Computed values

Sr3Ag2Ga7 (R-3m, #166) / DFT (r2SCAN) / absorption of a small sphere in water (400 to 700 nm) 17 μm²/μm³ / absorption of a small sphere in water (700 to 1350 nm) 3.9 μm²/μm³
Cs3Co2Br8 (R-3m) / DFT (r2SCAN) / Curie Weiss temperature -8.1 K
Hf6PdC4 (Cmcm, #63) / DFT (r2SCAN) / states at Fermi level with spin-orbit coupling 0.27 per eV per atom
Sr6Co3FeO12 (C2) / r2SCAN+U / hole mass (along b) 3.1 m_e / hole mass (along a) 4.0 m_e / hole mass (normal to the ab plane) 46 m_e
Hf6C (P-31m, #162) / DFT (r2SCAN) / reflectance (450 nm) 53 % / reflectance (550 nm) 53 % / reflectance (633 nm) 50 % / reflectance (650 nm) 50 %
Nb8C3N2 (C2/m) / DFT (r2SCAN) / interband ε2 (0.5 eV) 65 / interband ε2 (0.75 eV) 48 / interband ε2 (1 eV) 37 / interband ε2 (1.25 eV) 33 / interband ε2 (1.5 eV) 27 / interband ε2 (2 eV) 22
V2WBr12 (C2/m, #12) / r2SCAN+U+rVV10 / elastic constant (C44) 7.7 GPa / elastic constant (C55) 7.8 GPa / elastic constant (C66) 12.7 GPa / elastic constant (C15) -1.1 GPa / elastic constant (C25) 0.8 GPa / elastic constant (C35) 0.3 GPa
Gd2Ge2O7 (P1) / DFT (r2SCAN) / shear modulus 47.6 GPa / Young's modulus 126 GPa / Poisson ratio 0.33 / density 6.63 g/cm³ / hydrostatic bulk modulus 119 GPa / universal anisotropy index 0.85 [observed: Gd2Ge2O7 (phase not stated): density = 6.7 g/cm³]
CH3NH3SnI3 (Pm, #6) / r2SCAN+rVV10 / electron mass (at 3° from a) 0.12 m_e / electron mass (along b) 0.31 m_e / electron mass (at 3° from the normal to the ab plane) 0.58 m_e
Zr2Rh5Si (Pbam, #55) / DFT (r2SCAN) / interband ε2 (3 eV) 22 / interband ε2 (5 eV) 13
PbFCl-type barium chloride fluoride / DFT (r2SCAN) / gap slope with pressure -28.5 meV/GPa / computed gap slope with log volume 1.33 eV / computed least direct gap slope with log volume 1.33 eV / hydrostatic bulk modulus 46.7 GPa [observed: bulk modulus = 45 GPa (powder, high-pressure X-ray diffraction)]
Mg6ZnSn (P4/mmm, #123), Sn-119 Mossbauer data / DFT (r2SCAN) / isomer shift against CaSnO3 or SnO2 (Sn) 2.06 mm/s / quadrupole splitting (Sn) -0.45 mm/s / field gradient Vzz (Sn) 5.46 ×10²¹ V/m² / field gradient's asymmetry (Sn) 0.00
BaSrAg (I4mm) / DFT (r2SCAN) / states at the Fermi level 0.81 per eV per atom
Pd2Au3Sn2 (C2/m, #12) / DFT (r2SCAN) / formation energy -0.18 eV/atom
LiNiSnO4 (Imma, #74) / r2SCAN+U / effective density of valence states at 300 K 5.8e+19 per cm³ / distance to the next valence band of its spin 0.00 eV / distance to the valence top of the other spin 0.70 eV
SrY2F8 (P4/mmm, #123) / DFT (r2SCAN) / hole mass (in the ab plane) 2.2 m_e / hole mass (along c) 37 m_e